Calculated properties

NiSc₂Si₃(001) surface in No. 11
functional: r2SCAN meta-GGA
remark: on (001), next to Sc and Si
dissociative adsorption barrier of gas-phase H₂ (r2SCAN): 0.371 eV
activation barrier Ea for H₂(ads) dissociation calculated with the r2SCAN functional: 0.54 eV
energy of the H₂ dissociation transition state with the r2SCAN functional: 0.37 eV
adsorption energy ΔE_ads of H₂ dissociated into neighboring fragments, calculated with r2SCAN: -0.74 eV

Lu2FeCo2 in Immm
functional: r2SCAN meta-GGA
rigidity modulus: 36 GPa
E: 98 GPa

NbRbN₂ in No. 61
functional: r2SCAN meta-GGA
theoretical density: 4.42 g/cm³
formation energy ΔEcp relative to the most competing phases: -230 meV per atom
E_coh: 5.19 eV atom⁻¹

ordered In₀.₅Al₀.₅P in No. 115, Zn interstitial (Znᵢ)
functional: the study of a defect (r2SCAN, against HSE06's band edges)
E_form (mid-gap Fermi level, growth conditions favoring the defect): 1.91 eV
ΔEf of the interstitial (EF at mid-gap, μ of the pure element): 1.91 eV

SnCu₂Tl₂Te₄ in No. 42, neutral Cu vacancy (V_Cu), in the copper-rich limit
functional: r2SCAN meta-GGA
formation energy E_f: 0.09 eV

Zr₇YBa₁₆O₃₂ in No. 123
functional: r2SCAN meta-GGA
V/N: 17.1 Å^3/atom

CdAsP in No. 33, carriers: holes
functional: HSE06 hybrid DFT
smallest principal hole effective mass (HSE06): 0.53 m₀
mh* in the heaviest direction (HSE06): 1.03 m₀
assured hole density-of-states effective mass (HSE06): 0.93 m₀
HSE06 hole complexity factor: 7.2
assured HSE06 complexity factor for holes: 1.3
smallest HSE06 direct gap between the top two valence bands near the band edge: 0.04 eV

LiZn2GaS4 in I-42m, (102) surface
functional: r2SCAN+rVV10
E_vac − E_VBM: 6.22 eV

Sn₂AgCa₂(201̄) surface in No. 12
functional: r2SCAN meta-GGA
workfunction: 3.18 eV

ZnGaAlO4 in Imma
functional: HSE06 hybrid DFT
calculated lowest direct bandgap: 5.16 eV

ZrNi2 in Fd-3m, neutral Ni vacancy
functional: r2SCAN meta-GGA
vacancy-induced Δμ_tot: 0.00 Bohr magnetons

BaNb4O6 in P4/mmm, (001) surface
functional: RPBE
RPBE adsorption energy of CO: -0.728 eV

BiGa₈As₇(111) surface in No. 216
functional: r2SCAN+rVV10
remark: may be polar
surface energy: 1.02 J/m^2

TaTeS in P21/m
functional: r2SCAN+rVV10
exfoliation energy: 24.3 meV/Å²

In₂GeTe in No. 115
functional: the study of doping limits (r2SCAN+rVV10, against HSE06's band edges)
p-type doping limit above the VBM: 0.22 eV
depth of the n-type pinning level below the bottom of the conduction band: -0.37 eV
minimum of the electron and hole doping limits: -0.37 eV

chalcopyrite CdGeP₂ in No. 122
functional: r2SCAN meta-GGA
theoretical density: 4.57 g/cm³
formation energy ΔEcp relative to the most competing phases: -18 meV per atom
E_coh: 3.10 eV atom⁻¹
observed: density = 4.48 g/cm³ (chalcopyrite)

In₂Ag in No. 225
functional: r2SCAN meta-GGA
magnetic moment per atom: 0.00 Bohr magnetons per atom

HgAg₂SI₂(310) surface in No. 36
functional: r2SCAN+rVV10
remark: about 0.6 eV less on a face of like energy
CBM depth below vacuum (semi-local functional): 4.40 eV
semilocal IP: 6.09 eV

orthorhombic YLaO₃, face: (1 0 0), atoms: as cut
functional: a search for surface states (r2SCAN)
calculated total in-gap energy width of surface states: 3.15 eV
calculated band gap narrowing due to occupied surface states: 1.63 eV
calculated intrusion of empty surface bands into the bulk gap: 1.53 eV

RuScSi in No. 189
functional: r2SCAN+rVV10
calculated VBM–CBM gap: 0.00 eV
observed: RuScSi (Pnma): band gap = 0 eV (a metal, no gap)

TlFe₂Sc₆ in No. 71
functional: r2SCAN meta-GGA
bulk modulus K: 67 GPa

BiInO3 in Pna21, neutral In vacancy
functional: r2SCAN meta-GGA
vacancy-induced Δμ_tot: 1 Bohr magnetons

Zr₁₃Hf₂₆BN₂₆ in No. 146, NM calculation
functional: r2SCAN meta-GGA
theoretical density: 11.21 g/cm³
E_coh: 7.21 eV atom⁻¹
density of states at the Fermi energy: 0.29 per eV per atom

Sc₁₁Ge₁₀(211) surface in No. 139
functional: r2SCAN meta-GGA
surface energy: 1.36 J/m^2